La5P4S in #71 / PBEsol / volume: 26.3 Å³ per atom
Ta2Ni5Pd5 in #47, ε_[010] = -2%, uniaxial / BEEF-vdW / volume: 14.0 Å³ per atom
Ag3InAl2Se6 in #82, at 2 GPa / PET-MAD-S 1.6 (machine-learned potential) / volume: 24.8 Å³ per atom
Y6Co4AgAu in I4/mmm / HSE06 (remark: doubtful) / volume: 21.6 Å³ per atom
WMoIrCu in #25, at 20 GPa / r2SCAN / volume: 13.5 Å³ per atom
Pd2Co3In3 in #189 / PBEsol / volume: 16.0 Å³ per atom
CoTiCl6 in #148 / r2SCAN / volume: 21.5 Å³ per atom
ScGe2 in Cmcm / PET-MAD-S 1.6 (machine-learned potential) / volume: 18.4 Å³ per atom
In2B3N4As in Imm2, +4.5% biaxial strain in the (001) plane / rev-vdW-DF2 / volume: 12.4 Å³ per atom
RuCo2IrRh2Al6 in Pmm2 / HSEsol / volume: 12.3 Å³ per atom
columbium carbide in #187, ε_[0001] = -1.6%, uniaxial / r2SCAN / volume: 11.5 Å³ per atom [experimental value: unstrained NbC (Fm-3m): volume = 11.16 Å³/atom (diffraction)]
C14 Laves phase TiCr2, at 6 GPa / HSE06 / volume: 12.7 Å³ per atom [experimental value: TiCr2 (P63/mmc) at ambient pressure: volume = 14.05 Å³/atom (diffraction)]
ZnAs2F12 in P-1, at 4.5 GPa / rev-vdW-DF2 / volume: 11.1 Å³ per atom
CaY3Al8 in #160, (0001) plane strained biaxially by -3% / MACE-MPA-0 (machine-learned potential) / volume: 19.7 Å³ per atom
NiCu15 in #187 / SevenNet-0 (machine-learned potential) / volume: 11.7 Å³ per atom
H8TiN2F6 in P-3m1 / rev-vdW-DF2 / volume: 8.3 Å³ per atom [experimental value: volume = 8.39 Å³/atom (diffraction)]
NbRu5PtAl5 in #119 / PBEsol / volume: 13.7 Å³ per atom
SrCa5Se6 in #12 / PET-OMat-S (machine-learned potential) / volume: 27.3 Å³ per atom
As2TeO6 in #64 / r2SCAN / volume: 13.8 Å³ per atom
Lu2Br5 in #11 / r2SCAN+D3(BJ) / volume: 28.1 Å³ per atom
In2GaPSb2 in #119 / PBEsol / volume: 29.4 Å³ per atom
rutile SnO2 in P42/mnm, -2.25% biaxial strain in the (100) plane / rigid-ion Morse (force field) / volume: 11.7 Å³ per atom [experimental value: unstrained SnO2 (P42/mnm): volume = 11.91 Å³/atom (diffraction)]
BaLaS2Cl in #129 / PET-MAD-S 1.6 (machine-learned potential) / volume: 29.3 Å³ per atom
Hf3Co in #63 / PET-OMat-S (machine-learned potential) / volume: 19.2 Å³ per atom